Simulation summary

r2SCAN+rVV10 gives BaLaMgRuO6 (space group I-4) a ΔH_f of -2.7 eV atom⁻¹. DFT (r2SCAN) predicts that La6CoIn2 (space group P-62m, hexagonal) has a ΔH_f of -0.3 eV atom⁻¹. DFT (r2SCAN) gives MoZnAl2 (space group I4/mmm, tetragonal) a ΔH_f of -0.3 eV atom⁻¹. optB86b-vdW predicts that antimony monoiodide (space group C2/m, monoclinic) has a ΔH_f of -0.2 eV atom⁻¹. DFT (r2SCAN) gives Fe6Ga2Al (space group C2/m, monoclinic) a ΔH_f of -0.1 eV atom⁻¹. r2SCAN+rVV10 predicts that La3N2Cl3 (space group Cmcm, orthorhombic) has a ΔH_f of -2.3 eV atom⁻¹. DFT (r2SCAN) gives SrLaO2(O2) (space group Cm) a ΔH_f of -2.5 eV atom⁻¹. r2SCAN+U predicts that BaCr2O4 (space group Pmmn, orthorhombic) has a ΔH_f of -2.6 eV atom⁻¹. DFT (r2SCAN) predicts that K6MgCl8 (space group Fm-3m, cubic) has a ΔH_f of -2.2 eV atom⁻¹. DFT (r2SCAN) gives ZrMnGe (space group Pnma, orthorhombic) a ΔH_f of -0.7 eV atom⁻¹. DFT (r2SCAN) gives Ti5TaOs4 (space group P4/mmm) a ΔH_f of -0.6 eV atom⁻¹. r2SCAN+rVV10 gives LiSiBO4 (space group I-4, tetragonal) a ΔH_f of -2.8 eV atom⁻¹. DFT (r2SCAN) predicts that Co2MnGe (space group Fm-3m) has a ΔH_f of -0.3 eV atom⁻¹. Experiment gives it a formation enthalpy of -0.3275 eV/atom (powder, 298 K, high-temperature direct synthesis calorimetry). r2SCAN+rVV10 gives Li2SnSiS4 (space group I-42m, tetragonal) a ΔH_f of -1.0 eV atom⁻¹. HSE06+D3 predicts that SiSeS (space group P21/c) has a ΔH_f of -0.6 eV atom⁻¹. DFT (r2SCAN) gives RuGa2 (space group P4/mmm) a ΔH_f of -0.3 eV atom⁻¹. Measurements on RuGa2 (Fddd) find a formation enthalpy of -123 kJ/mol (give or take 0.017, by direct synthesis calorimetry). r2SCANh gives KCuZnTe2 (space group I-4m2, tetragonal) a ΔH_f of -0.7 eV atom⁻¹. r2SCAN+rVV10 gives NaCaP3O9 (space group P-1, triclinic) a ΔH_f of -2.7 eV atom⁻¹. DFT (r2SCAN) predicts that Ag3BiTe3 (space group R-3, rhombohedral) has a ΔH_f of -0.1 eV atom⁻¹. DFT (r2SCAN) predicts that Sc5O7 (space group P-1) has a ΔH_f of -3.6 eV atom⁻¹. HSE06+D3 predicts that phosphoryl dibromide fluoride (space group Pnma, orthorhombic) has a ΔH_f of -1.4 eV atom⁻¹. r2SCANh gives TiV2O7 (space group Pa-3, cubic) a ΔH_f of -2.8 eV atom⁻¹. hybrid DFT (HSE06) predicts that Ba2MnTeO6 (space group Fm-3m, cubic) has a ΔH_f of -2.2 eV atom⁻¹. DFT (r2SCAN) gives Zr3ZnS (space group Cmcm, orthorhombic) a ΔH_f of -0.9 eV atom⁻¹. PBE0 predicts that Sr2Ru3O8 (space group C2/m, monoclinic) has a ΔH_f of -1.7 eV atom⁻¹. DFT (r2SCAN) predicts that NbMoAl6 (space group P4/mmm, tetragonal) has a ΔH_f of -0.4 eV atom⁻¹. DFT (r2SCAN) predicts that B2 IrGa has a ΔH_f of -0.4 eV atom⁻¹. When it is measured, the formation enthalpy is -86.6 kJ/mol (give or take 0.019, by direct synthesis calorimetry). DFT (r2SCAN) predicts that B31 rhodium germanide has a ΔH_f of -0.6 eV atom⁻¹. In the lab, RhGe (Pnma) shows a formation enthalpy of -113.8 kJ/mol (direct synthesis calorimetry). DFT (r2SCAN) gives aluminum sulfide (space group R-3c, rhombohedral) a ΔH_f of -1.2 eV atom⁻¹. In the lab, Al2S3 (P61) shows a formation enthalpy of -172.9 kcal/mol (298 K, combustion microbomb calorimetry). DFT (r2SCAN) predicts that cubic RbSrCl3 has a ΔH_f of -2.6 eV atom⁻¹. hybrid DFT (HSE06) predicts that Rb2CeO3 (space group C2/m, monoclinic) has a ΔH_f of -2.3 eV atom⁻¹. DFT (r2SCAN) gives CsCl-type MgPd (space group Pm-3m) (no spin) a ΔH_f of -0.7 eV atom⁻¹.